Simulation summary

crystal	space group	system	method	remark	result	measured
AlMoRu2	Fm-3m, #225	keeping the NbRu2Al lattice	PBEsol	-	elastic constant C44 102.7 GPa; Hill-averaged Poisson ratio 0.342; longitudinal sound velocity vl (polycrystalline) 5.955 km s⁻¹; speed of sound (shear waves, polycrystal) 2.922 km s⁻¹; θD from the mean sound velocity 402.1 K	-
Cu2GeO6Sn	R3, #146	-	r²SCAN	-	E_f -1.27 eV/atom	-
HfO8Ti3	Cmmm, #65	(100) in-plane biaxial strain of -1.5%	optB88-vdW	doubtful	me* 0.86 m0	-
MnGa2O4	Fd-3m	-	MACE-MPA-0 (machine-learned potential)	-	mean atomic volume 11.3 Å3/atom	-
Cu3In2AlO6	P-3m1	+0.5% biaxial strain in the (10-10) plane	PBEsol	-	mean atomic volume 12.5 Å3/atom	-
LiNZn	F-43m, #216	-	HSE06@PBE	-	calculated bandgap energy 1.92 eV	band gap 1.98 eV (photoacoustic spectroscopy)
Hf2S6Zr	P-3m1, #164	(0001) in-plane biaxial strain of -0.75%	PBE+D3(BJ)	-	mean atomic volume 21.3 Å3/atom	-
B11 AgZr	-	-	r²SCAN	-	a 3.481 Å; lattice constant c 6.603 Å; mass density 8.264 g/cc; mean nearest-neighbor separation 2.908 Å; d_min(Zr–first shell) 2.939 Å; longest center-to-vertex distance in the Zr coordination polyhedron 3.507 Å	a = 3.471, c = 6.603 Å (B11)
γ-Nb5Si3	-	at 8 GPa	PBE	-	change in cell volume -3.882 %	-
As2Se3	-	two-dimensional (2D) nanosheet	PBE+D3	-	electron affinity 3.78 eV	-
Cd4S2SeTe	Pm	at 1 GPa	PBEsol	-	longest center-to-vertex distance in the Te coordination polyhedron 2.783 Å; change in cell volume -1.805 %	-
Hf2MgO6Zn	Pmc21, #26	-	revPBE	doubtful: it includes the strain energy of another functional's geometry	E_f -2.65 eV/atom	-
AlGaSb2	Cm, #8	+1.6% [001] uniaxial strain, lateral dimensions fixed	PBE0@PBE	-	calculated bandgap energy 1.54 eV	-
CdS4SeZn4	R3m, #160	-3.6% [11-20] uniaxial strain, lateral dimensions fixed	PBEsol	-	total energy per atom referenced to zero strain 10.34 meV atom⁻¹; uniaxial stress (tension positive) -4.218 GPa	-
CsKMgS2	P-4m2	-	PBEsol	-	calculated bandgap energy 1.99 eV	-
CGeSiSn	Cm, #8	at 10 GPa	AM05	-	calculated bandgap energy 0.00 eV	-